## In2SeS, nanosheet, ε_biax = +1% in plane
DFT (r2SCAN) results
remark: doubtful
E_vac − E_CBM: 4.49 eV

## tetragonal Ti2LaKO6 [P4/mmm], (001)-plane biaxial strain: -1.2%
DFT (LDA) results
calculated direct gap E_g,dir: 1.992 eV

## rhombohedral ScGa3O6 [R-3]
DFT (PBEsol) results
average electron effective mass: 0.32 mₑ

## trigonal Ge5Si3 [P3m1], -1.6% uniaxial deformation along [11-20]
DFT (PBEsol) results
remark: without LO-TO splitting
highest optical phonon frequency at Γ: 476 cm^-1

## orthorhombic Zr2BaCaO6 [Amm2]
rigid-ion Morse (force field) results
G_VRH: 93.95 GPa
polycrystalline Young's modulus (Hill): 233.2 GPa
energy relative to the P4/mmm phase: -9.03 meV per atom
Hill-averaged Poisson ratio: 0.241
polycrystalline longitudinal elastic wave velocity v_l: 7.201 km s⁻¹
polycrystalline transverse sound velocity: 4.205 km s⁻¹

## TiSi [Cmmm], +4.5% biaxial strain in the (001) plane
DFT (PBE) results
cell volume per atom: 15.4 Å³/atom

## trigonal Nb2ZrHf3N6 [P3m1]
DFT (r2SCAN) results
a-axis length: 3.176 Å
c-axis length: 15.58 Å
density: 10.94 g/cm³
⟨d_NN⟩: 2.227 Å
shortest Hf–neighbor distance in the first coordination shell: 2.197 Å
maximum first-shell Hf–neighbour separation r_max: 2.278 Å

## monoclinic CdZnO2 [Cm]
DFT (PBE) results
a-axis length: 12.55 Å
unit-cell parameter b: 3.439 Å
c-axis length: 6.044 Å
density: 6.044 g/cm³
⟨d_NN⟩: 2.051 Å
angle between the a and c axes of the conventional cell: 117.9 °

## trigonal Bi2TeSe [P3m1], (0001)-plane biaxial strain: +0.75%
DFT (LDA) results
remark: doubtful: the gap is so narrow that the bands may be crossed or inverted
calculated direct gap E_g,dir: 0.114 eV

## tetragonal SnSi6C7 [I-4m2]
PET-OMat-S (machine-learned potential) results
bulk elastic modulus: 192 GPa

## trigonal AlIn7P3Sb5 [P3m1]
PET-OMat-S (machine-learned potential) results
remark: without LO-TO splitting
highest optical phonon frequency at Γ: 395 cm^-1

## cubic Pt [Fm-3m]
DFT (r2SCAN) results
second-order elastic constant C44: 62.74 GPa
Hill-averaged Poisson ratio: 0.406
polycrystalline longitudinal elastic wave velocity v_l: 4.055 km s⁻¹
polycrystalline transverse sound velocity: 1.612 km s⁻¹
Debye temperature from elastic constants: 218.9 K
measured: C44 73.4 GPa (single crystal, 300 K, inelastic X-ray scattering), Poisson's ratio 0.387 (annealed), longitudinal speed of sound 3.96 km/s (polycrystal, 293 K), transverse speed of sound 1.67 km/s (298 K), Debye temperature 225 K (average value)

## tetragonal MoBaSe4 [I41/a]
DFT (PBEsol) results
density: 4.945 g/cm³
⟨d_NN⟩: 2.478 Å
a-axis length: 6.571 Å
c-axis length: 17.09 Å
mean first-shell distance at the Se site: 2.314 Å

## rhombohedral GaSc3H12 [R-3m]
SevenNet-0 (machine-learned potential) results
second-order elastic constant C44: 2.27 GPa
Hill-averaged Poisson ratio: 0.308
polycrystalline longitudinal elastic wave velocity v_l: 4.542 km s⁻¹
polycrystalline transverse sound velocity: 2.393 km s⁻¹
Debye temperature from elastic constants: 322.1 K

## InGa3Se4 [P3m1], -0.5% biaxial strain in the (0001) plane
DFT (r2SCAN) results
calculated direct gap E_g,dir: 1.098 eV

## 2H-GaSb
DFT (PBE) results
cell volume per atom: 30.0 Å³/atom